Calculated properties

Ba2TlNbO6 (space group C2/m) / MACE-MPA-0 (machine-learned potential) / lowest zone-center optical phonon frequency (negative if imaginary) 40.42 cm-1
NbO2 (space group I4_1/a) / LDA / computed energy gap 0.15 eV; vs expt.: NbO2 (distorted rutile (low-temperature tetragonal), I41/a): band gap = 0.57 eV (film, 20 nm, FTIR reflectance and transmittance)
La2Fe2Al2C (space group C2/m) / GGA-PBEsol / mean density of states in a window of roughly ±0.2 eV centred on EF 0.734 states/eV per atom
AgIn3P2Te2 (space group P-4m2) / HSE / computed energy gap 0.81 eV
Sn2C11Si (space group R3m) / SOGGA (remark: doubtful: it includes the strain energy of another functional's geometry) / E_f 0.54 eV/atom
fcc Ir (space group Fm-3m), +3% shear strain between [110] and [001] / GGA-PBEsol / mean density of states in a window of roughly ±0.2 eV centred on EF 0.905 states/eV per atom / mean Fermi velocity ⟨vF⟩ 7.913 10⁵ m/s / strain energy per atom 11.49 meV/atom / stress in shear 8.786 GPa
Zr2Al3 (space group Cmcm) / r²SCAN / E_f -0.52 eV/atom; vs expt.: Zr2Al3 (orthorhombic Zr2Al3 type (oF40), Fdd2): formation enthalpy = -298 kJ/mol (298 K, solution calorimetry in liquid Al)
COSe (space group R3m) / SevenNet-l3i5+D3(BJ) (machine-learned potential) / volume per atom 26.6 Å^3/atom
InLaPd2 (space group R-3m) / LDA / mean density of states in a window of roughly ±0.2 eV centred on EF 0.543 states/eV per atom / mean Fermi velocity ⟨vF⟩ 5.704 10⁵ m/s
Ho5Fe2C7 (space group Cmmm) / GGA-PBE / volume per atom 13.4 Å^3/atom
Pb4ZnS4Se (space group R3m) / r²SCAN / mh* (harmonic average over directions) 0.415 m₀
PtNb2S6 (space group P-1), Cm order / BEEF-vdW / mean density of states in a window of roughly ±0.4 eV centred on EF 0.446 states/eV per atom